Simulation summary

We ran RS-DDH on a tin substitutional on zinc (SnZn) (site 2 of 2) in MgZn₃O₄ (space group Cmmm) (1 in 12) and found that its theoretical widest gap in the density of states around EF is 1.942 eV and its theoretical energy of the lowest unoccupied state relative to the highest occupied state is 1.942 eV. Experimentally, Mg0.25Zn0.75O (alloy, wurtzite, P63mc) has a band gap of 3.8 eV (film, 300 K, optical absorption). We ran LDA on a neutral sodium vacancy defect (VNa) (site 1 of 2) in Na₂LiTlCl₆ (space group R3) (40-atom cell) and found that its theoretical widest gap in the density of states around EF is 2.356 eV.